At the r2SCAN+rVV10 level, galaxite (manganese aluminate) shows a cohesive energy of 6.17 eV atom⁻¹.

At the r2SCAN meta-GGA level, Li2Mo2O5(SeO3)2 (space group Pmn2_1, orthorhombic) shows a cohesive energy of 4.71 eV atom⁻¹.

At the r2SCAN meta-GGA level, Mo (space group Im-3m) shows a cohesive energy of 5.63 eV atom⁻¹. Measurements on Mo (Im-3m) find a cohesive energy of 651 kJ/mol (enthalpy of atomization).

According to diffusion Monte Carlo, magnesite (MgCO3) (space group R-3c) (on the r2SCAN structure) has a cohesive energy of 5.71 eV atom⁻¹. In the lab, it shows a cohesive energy of 2725 kJ/mol, or 5.649 eV per atom (standard enthalpy of atomization).

At the r2SCAN+rVV10 level, vanadium(III) oxychloride (space group Pmmn, orthorhombic) shows a cohesive energy of 5.30 eV atom⁻¹.

At the RPA level, tongbaite (chrome carbide) (at the r²SCAN equilibrium geometry) shows a cohesive energy of 5.13 eV atom⁻¹. In the lab, it shows a cohesive energy of 5.59 eV per atom (from measured formation heat and elemental cohesive energies).

According to r2SCAN meta-GGA, scheelite-type sodium periodate (space group I4_1/a, tetragonal) has a cohesive energy of 2.97 eV atom⁻¹.

According to AFQMC, antimony trifluoride (space group Ama2, orthorhombic) (using the r2SCAN-rVV10 relaxed structure) has a cohesive energy of 3.75 eV atom⁻¹. In the lab, it shows a cohesive energy of 3.66 eV per atom (heats of formation).

At the r2SCAN+rVV10 level, CaBi2 (space group Cmcm, orthorhombic) shows a cohesive energy of 3.08 eV atom⁻¹.

According to r2SCAN meta-GGA, scheelite strontium tungstate has a cohesive energy of 6.39 eV atom⁻¹.

According to r2SCAN+rVV10, B2 nitinol has a cohesive energy of 5.24 eV atom⁻¹.

At the r2SCAN meta-GGA level, iridium diselenide (space group Pnma, orthorhombic) shows a cohesive energy of 4.48 eV atom⁻¹.

According to r2SCAN+rVV10, Nb5Ge3 (space group I4/mcm) has a cohesive energy of 6.32 eV atom⁻¹.

According to r2SCAN+rVV10, KSb (space group P2_1/c, monoclinic) has a cohesive energy of 2.43 eV atom⁻¹.

According to RPA, B2 PdAl (at the r²SCAN equilibrium geometry) has a cohesive energy of 4.29 eV atom⁻¹.

According to r2SCAN+rVV10, zinc blende magnesium sulfide has a cohesive energy of 4.09 eV atom⁻¹. Measurements on MgS (Fm-3m) find a cohesive energy of 4.04 eV per atom (with the zero-point energy taken out).

According to r2SCAN meta-GGA, Tl2TeI6 (space group P2_1/c, monoclinic) has a cohesive energy of 2.00 eV atom⁻¹.

According to r2SCAN+rVV10, fluorite-type AuGa2 has a cohesive energy of 3.50 eV atom⁻¹.

According to r2SCAN meta-GGA, Li2EuGeS4 (space group I-42m) has a cohesive energy of 4.04 eV atom⁻¹.

At the r2SCAN meta-GGA level, spinel zinc gallate shows a cohesive energy of 4.66 eV atom⁻¹.

According to r2SCAN+rVV10, YCu (space group Pm-3m) has a cohesive energy of 4.45 eV atom⁻¹.

According to r2SCAN meta-GGA, AlB2-type tantalum diboride has a cohesive energy of 7.46 eV atom⁻¹. Experiment gives it a cohesive energy of 7.37 eV per atom (hexagonal, atomization energy from thermochemical data at 298 K).

According to r2SCAN meta-GGA, KF (space group Fm-3m) has a cohesive energy of 3.79 eV atom⁻¹. When it is measured, the cohesive energy is 175.8 kcal/mol, or 3.812 eV per atom (experimental atomization energy per formula unit).

At the RPA level, η-AuSn4 (space group Ccce, orthorhombic) (at the r²SCAN equilibrium geometry) shows a cohesive energy of 3.35 eV atom⁻¹.